Simulation summary

At the HSE06 level, manganese orthosilicate (Mn2SiO4) (Fddd) shows a computed E_g^dir of 3.71 eV. Experimentally, Si3N4 (c (cubic), Fd-3m) has a band gap of 4.8 eV. At the r2SCAN level, silicon nitride (Si3N4) (Pmn21) (spin polarization neglected) shows a computed E_g^dir of 4.87 eV. At the HSE06 level, Mg3IrO6 (Ia-3) shows a computed E_g^dir of 2.00 eV, a ρ of 5.64 g/cm^3 and a formation energy with respect to competing phases of 63 meV atom⁻¹. According to r2SCAN+rVV10, YBiCo2Se5 (Cmcm) has a computed E_g^dir of 0.48 eV. At the HSE06 level, CuMn2S3 (Ibam) shows a computed E_g^dir of 1.70 eV. As measured, CoBr2 (P-3m1) has a band gap of 3.0 eV (film, 1 layer, scanning tunnelling spectroscopy). As measured, CoBr2 (hexagonal, P-3m1) has a density of 4.909 g/cm³ (298 K). At the HSE06 level, cobalt(II) bromide (CoBr2) (Pna21) shows a computed E_g^dir of 4.11 eV, a ρ of 3.67 g/cm^3 and a formation energy with respect to competing phases of 8 meV atom⁻¹. At the r2SCANh level, Ca2SiS4 (Pnma) shows a computed E_g^dir of 4.22 eV, a ρ of 2.27 g/cm^3 and a formation energy with respect to competing phases of -42 meV atom⁻¹. At the HSE06 level, NaCaAs (F-43m) shows a computed E_g^dir of 2.34 eV, a computed E_g (with SOC) of 2.24 eV, a ρ of 2.75 g/cm^3 and a formation energy with respect to competing phases of 10 meV atom⁻¹. At the r2SCAN+U level, MnFeVO5 (Cmc21) shows a computed E_g^dir of 1.54 eV. At the r2SCAN+U level, Mn13O16(PO4)2 (I-4c2) shows a computed E_g^dir of 0.52 eV. According to HSE06, Al2Mo2O7 (P-1) has a computed E_g^dir of 1.49 eV. According to HSE06, LaFeN2 (I-42d) has a computed E_g^dir of 2.25 eV.